Computed values

At the DFT (PBE) level, a neutral vacancy on the S sublattice (site 3 of 3) in ordered HfSnS1.5Se2.5 [Pm, no. 6] (24-atom supercell, elemental reference states) (remark: doubtful: it includes the strain energy of another functional's geometry) shows an E_f of 1.09 eV.
At the optB88-vdW level, the (100) surface of MoGeSi [I4mm] (6.6 Å film) (remark: doubtful: it includes the strain energy of another functional's geometry) shows a surface formation energy of 2.25 J m-2.
At the hybrid DFT (HSE06) level, a (11-20)-oriented surface of GaBP2 [P3m1, no. 156] (film thickness 3.5 Å) shows a CBM depth below vacuum of 4.06 eV.
At the DFT (PBEsol) level, a (101)-oriented surface of L10 FePt [P4/mmm, no. 123] (film thickness 8.7 Å) shows a magnetic moment of 1.66 μB per atom.
According to DFT (PBEsol), a (001)-oriented surface of FeB-type YNi (film thickness 8.1 Å) has a surface formation energy of 1.46 J m-2.
At the PET-OMat-S (machine-learned potential) level, a neutral vacancy on the As sublattice (site 3 of 4) in ordered InP0.2As0.8 [Cm, no. 8] (30-atom supercell, elemental reference states) shows an E_f of 2.11 eV.
According to r2SCAN+rVV10, a (11-20)-oriented surface of TiCrC2 [R-3m, no. 166] (film thickness 5.9 Å) has a mean density of states in a window of roughly ±0.2 eV centred on E_F of 0.720 states/eV per atom.
According to DFT (PBE), Zn incorporated on the Na sublattice in Na2SiO3 [Cmc2_1, no. 36] (Zn doping level: 8.33%) has a calculated max. energy gap near E_F of 3.158 eV and a calculated occupied-unoccupied gap of 0.000 eV.
At the DFT (PBEsol) level, N incorporated on the O sublattice (3-fold site) in ferroelectric orthorhombic HfO2 (N doping level: 12.5%) shows a unit cell dimension a of 5.211 Å, a b-axis lattice constant of 5.019 Å, a unit cell dimension c of 5.065 Å, a ⟨d⟩ from the doped site to its 3 NNs of 2.147 Å and a change in cell volume per atom of 1.396 %.
At the DFT (PBEsol) level, Na incorporated on the Ti sublattice in TiAl3 [C2/m, no. 12] (sublattice concentration 1/8) (remark: doubtful: it includes the strain energy of another functional's geometry) shows a substitution energy E_sub of 2.60 eV.
At the RPBE level, ordered Sn0.375Si0.125Ge0.5 [P-43m, no. 215] (remark: doubtful: it includes the strain energy of another functional's geometry) shows a ΔE_mix vs. F-43m SiGe and F-43m SnGe of 31.97 meV atom⁻¹.
At the DFT (PBEsol) level, a (11-20)-oriented surface of TiTaCN [R3m, no. 160] (film thickness 9.2 Å) (remark: doubtful) shows a mean density of states in a window of roughly ±0.2 eV centred on E_F of 0.308 states/eV per atom.
According to DFT (PBEsol), Zr incorporated on the Ta sublattice in Ta2O5 [Pbam, no. 55] (sublattice concentration 1/8) has a unit cell dimension a of 5.891 Å, a b-axis lattice constant of 12.02 Å, a unit cell dimension c of 3.658 Å, a ⟨d⟩ from the doped site to its 5 NNs of 2.027 Å and a change in cell volume per atom of 6.234 %.
At the BLYP level, cubic ZrOS shows a calculated max. energy gap near E_F of 2.492 eV and a calculated occupied-unoccupied gap of 2.492 eV.
According to DFT (PBEsol), TiSn2Si3O12 [P2] has a calculated band-gap energy of 3.39 eV.
According to PBE+D4, the (001) surface of InGaBi2 [P-4m2] (14.2 Å film) has a calculated band-gap energy of 0.00 eV.
According to PBE+D3(BJ), a sheet of ZrTiTe4 [P2/m] (1 layer) (remark: doubtful) has a mean density of states in a window of roughly ±0.2 eV centred on E_F of 0.338 states/eV per atom.
According to r2SCAN+D4, a sheet of Bi2Te2S [R-3m] (3 layers) has a directional harmonic mean hole mass ⟨1/m_h*⟩⁻¹ of 0.532 m_e.
According to DFT (PBEsol), Au2PdBi [P4/mmm, no. 123] has a unit cell dimension a of 4.085 Å, a unit cell dimension c of 4.511 Å, a mass density of 15.65 g cm⁻³, an average nearest-neighbor distance of 2.888 Å and an average distance d_avg from Bi to the 12 nearest atoms of 2.991 Å.
At the DFT (PBE) level, a (100)-oriented surface of NiZnSn8 [C222, no. 21] (film thickness 12.9 Å) shows a work function of 4.11 eV.
At the rev-vdW-DF2 level, Cl incorporated on the S sublattice in ordered GeS0.5Se0.5 [Pmn2_1, no. 31] (Cl doping level: 25%) shows a unit cell dimension a of 3.778 Å, a b-axis lattice constant of 10.87 Å, a unit cell dimension c of 4.333 Å, a ⟨d⟩ from the doped site to its 3 NNs of 2.824 Å and a change in cell volume per atom of 0.289 %.
At the MACE-MPA-0 (machine-learned potential) level, a neutral vacancy on the Al sublattice (site 2 of 3) in ordered Ga0.5Al1.5O3 [R3, no. 146] (40-atom supercell, elemental reference states) shows an E_f of 11.88 eV.
According to MACE-MPA-0 (machine-learned potential), ordered LuAl0.25Ga0.75O3 [R3, no. 146] has an enthalpy of formation of -2.97 eV per atom.
At the WC level, HfTaNbC3 [P3m1] shows a mean density of states in a window of roughly ±0.4 eV centred on E_F of 0.296 states/eV per atom.
According to DFT (PBE), a neutral vacancy on the La sublattice (site 1 of 3) in La3YO6 [P3m1, no. 156] (cell size N_atoms = 30) has an avg. 1NN radial relaxation around the defect (+ outward, − inward) of 0.378 Å and a displacement d_max of the most displaced host atom of 0.944 Å.
According to DFT (PBEsol), Si substituting for P (next to 2 Al and 2 In) in InGaAlP3 [Imm2] (1 in 15) has a substitution energy E_sub of 2.15 eV.
According to HSE06+D3(BJ), a sheet of Al2Ga2Te2SeS (remark: doubtful) has a CBM depth below vacuum of 3.67 eV.
In the lab, MoS1.5Se0.5 (alloy, P63/mmc) shows an optical gap of 1.79 eV (1 layer, photoluminescence). According to hybrid DFT (HSE06), the neutral S self-interstitial in ordered MoS1.5Se0.5 [P3m1, no. 156] (cell size N_atoms = 24) has a calculated max. energy gap near E_F of 0.868 eV and a calculated occupied-unoccupied gap of 0.868 eV.
As measured, SiO2 (phase not stated) has an electron affinity of 0.9 eV. According to PW91, the (0001) surface of α-quartz SiO2 [P3221] (9.1 Å film) has a CBM depth below vacuum of 4.27 eV.
At the DFT (r2SCAN) level, ordered Ta0.5Nb0.5C [C2/m, no. 12] shows an enthalpy of formation of -0.72 eV per atom.
At the PET-OMAD-S (machine-learned potential) level, a neutral vacancy on the Pt sublattice in PtTe [R-3m, no. 166] (Pt-rich limit, 28-atom supercell) (remark: doubtful: it includes the strain energy of another functional's geometry) shows an E_f of 1.93 eV.
Experiment gives Ge0.8Si0.2 (diamond, random alloy, Fd-3m) a band gap of 0.85 eV (300 K). At the optB88-vdW level, Ge4Si [C2/m] shows a calculated band-gap energy of 0.18 eV.